cubic Cu₄PtAg (F4̄3m, cubic) by HSE06 → DOS near E_F (about ±0.2 eV) 0.297 states/eV per atom
Sc3CuO (Pm-3m) by vdW-DF-C09 → formation energy per atom -1.42 eV atom⁻¹
tetragonal ZnMg₂BeS₄ (P4̄2m, tetragonal) by GGA-PBEsol → formation energy per atom -1.14 eV atom⁻¹
monoclinic Ti₂IClBr₄ (Pm, monoclinic), at the lattice parameters of Zr₂IClBr₄ by LDA (remark: doubtful: the gap is so narrow that the bands may be crossed or inverted) → calculated band gap E_g 0.13 eV
trigonal GeBi₄Te₇ (P3̄m1, trigonal), shear strain of +4.5% between the [11̄00] and [0001] directions by GFN1-xTB (tight binding) (remark: without LO-TO splitting) → top zone-centre optical mode 198 1/cm
monoclinic Ag₂KCs₃P₂ (Pm, monoclinic) by PBEsol+D3 → calculated minimum direct band gap 0.907 eV
tetragonal GaNi₂Ti (P4/mmm, tetragonal) by r²SCAN → DOS near E_F (about ±0.2 eV) 0.743 states/eV per atom, mean Fermi velocity ⟨v_F⟩ 2.923 10⁵ m/s, direction-averaged ω_p 4.112 eV, ω_p (basal plane) 4.293 eV, bare c-axis plasma frequency ω_p,c 3.725 eV, direction-averaged resistivity scaling figure of merit (ρ_0λ) 10.68 10⁻¹⁶ Ω m²
tetragonal BiVTi₂ (P4/mmm, tetragonal) by GGA-PBEsol → average volume per atom 17.3 Å³/atom
hexagonal BeNaAs (P6₃/mmc, hexagonal) by r²SCAN → mass density 3.188 g/cm^3, nearest-neighbor distance averaged over all atoms 2.508 angstrom, length of lattice vector a 3.813 angstrom, length of lattice vector c 8.846 angstrom, mean distance d_avg of the 3 nearest atoms from the As site 2.201 angstrom; vs measured: density = 3.16 g/cm³ (Ni2In type, directly measured density), a = 3.82, c = 8.948 Å (Ni2In type, X-ray diffraction)
cubic Ir₂Si (Fm3̄m, cubic) by PET-OMat-S (machine-learned potential) (remark: without LO-TO splitting) → top zone-centre optical mode 352 1/cm
trigonal Pt₃SeS₃Te₂ (P3m1, trigonal) by HSE06+D3(BJ) → average volume per atom 18.9 Å³/atom
tetragonal Pd₄TaMg₃ (P4/mmm, tetragonal) by HSEsol → calculated band gap E_g 0.00 eV
tetragonal SnMnLi₂Se₄ (I4̄, tetragonal), biaxially strained by +1.5% in the (001) plane by GGA-PBEsol → average volume per atom 25.0 Å³/atom
trigonal VSn₃S₇Te (P3m1, trigonal) by LDA (remark: doubtful: it includes the strain energy of another functional's geometry) → formation energy per atom -0.62 eV atom⁻¹
orthorhombic tellurium trioxide (Pnnm, orthorhombic) by optB88-vdW → average volume per atom 12.8 Å³/atom; vs measured: TeO3 (R-3c): volume = 11.35 Å³/atom (diffraction)
monoclinic Al₂Ga₃InP₆ (Cm, monoclinic) by GGA-PBEsol → ε_s 12.2